Simulation summary

Crystal & Symmetry & System & Theory & Remark & Result & expt. \\
\hline
C10H20N6NiO8S2 & P-1 & at 0.5 GPa & r2SCAN+D3(BJ) & without LO-TO splitting & highest Γ-point phonon frequency 3345 cm⁻¹ & - \\
SrAu3Ga2 & P6/mmm & - & AM05 & - & min. optical phonon freq. at Γ (imag. as negative) 37.66 cm⁻¹ & - \\
ordered CuI$_{0.75}$Cl$_{0.25}$ & P-43m, #215 & - & GLLB-SC & - & reciprocal of the direction-averaged inverse hole effective mass 0.481 m_0 & - \\
RuCoNi2Si8 & R-3m & -1% uniaxial strain along [1-100] & GGA-PBEsol & - & mean lateral strain ε$_{lat}$ 0.333 % & - \\
ordered Hf$_{0.75}$Ti$_{0.25}$TaSi & Amm2, #38 & - & r2SCAN+SOC & - & DOS within ~0.4 eV of E$_{F}$ 0.507 states/eV per atom & - \\
ordered Rb$_{0.5}$K$_{0.5}$Cu$_{2}$Cl$_{2}$I & Pm, #6 & (100)-plane biaxial strain: +3% & optB88-vdW & - & calculated band-gap energy 2.20 eV & - \\
titanium diselenide (TiSe$_{2}$) & R-3m, #166 & - & rev-vdW-DF2 & - & atomic volume 23.6 Å^3/atom & TiSe2 (P-3m1): volume = 21.80 Å³/atom (diffraction) \\
alpha-sodium azide & - & - & HSE & - & calculated band-gap energy 5.17 eV & - \\
ordered TiTa$_{0.5}$Nb$_{0.5}$NiSi$_{5}$ & I4/mmm, #139 & - & SevenNet-l3i5 (machine-learned potential) & - & min. optical phonon freq. at Γ (imag. as negative) -78.35 cm⁻¹ & - \\
CoFeIr$_{2}$ & Pmmn, #59 & (001)-plane biaxial strain: +1% & MS-B86bl & - & DOS within ~0.2 eV of E$_{F}$ 0.928 states/eV per atom; spin polarisation in the vicinity of the Fermi level 42.71 %; highest spin magnetic moment among all atomic sites 2.455 μ_B & - \\
PbTa$_{3}$ & I-42m, #121 & (110)-plane biaxial strain: -4.5% & HISS & - & atomic volume 19.1 Å^3/atom & - \\
Au$_{2}$Ga$_{7}$Sc & I4/mmm, #139 & - & GGA-PBEsol & - & DOS within ~0.2 eV of E$_{F}$ 0.315 states/eV per atom & - \\
LiNbOsSn & F-43m & - & HSE & - & calculated band-gap energy 0.95 eV & - \\
Cr$_{2}$FeO$_{8}$Sr & P-3m1, #164 & under uniaxial strain of +2% in the [11-20] direction & optB88-vdW+U & - & calculated band-gap energy 0.71 eV & - \\
CoMnNiPt$_{6}$ & Fmm2, #42 & - & PBEsol+DMFT & - & maximum dynamically screened moment of a d shell in the paramagnetic state 3.645 μ_B; max. instantaneous d moment 3.804 μ_B & - \\
Mg4PtPdGe2 & P-6m2 & - & PET-OMat-S (machine-learned potential) & without LO-TO splitting & highest Γ-point phonon frequency 308 cm⁻¹ & - \\
L12 Pt$_{3}$Ti & - & under uniaxial strain of -3% in the [110] direction & r²SCAN & doubtful: two programs disagree under PBEsol & refractive index at 589 nm 5.446 & - \\
C3H6WN2O6 & P21/m & - & r2SCAN+rVV10 & - & calculated band-gap energy 3.76 eV & - \\
Al$_{6}$InP$_{7}$ & R3m, #160 & under uniaxial strain of -2% in the [11-20] direction & r²SCAN & - & CBM effective mass 0.34 m_0 & - \\
MnTa$_{5}$ & Cmmm, #65 & (001)-plane biaxial strain: -4.5% & GGA-PBEsol & - & calculated band-gap energy 0.00 eV & - \\
ordered Ca$_{3}$Sn$_{0.5}$Si$_{0.5}$O & P4/mmm, #123 & P4/mmm-type order, 33% pairs of dissimilar atoms & LAK & doubtful: it includes the strain energy of another functional's geometry & energy relative to the Fm-3m ordering -6.006 meV per atom & - \\
BaFS & C2/m, #12 & - & LDA & - & CBM effective mass 1.50 m_0 & - \\
ilmenite-type lithium niobate & R-3, #148 & +2.25% [1-100] uniaxial strain, lateral dimensions fixed & r²SCAN & - & strain energy 3.525 meV per atom; uniaxial normal stress (compression negative) 4.886 GPa & - \\
RhW$_{5}$ & P4/mmm, #123 & - & HSEsol & - & atomic volume 15.3 Å^3/atom & - \\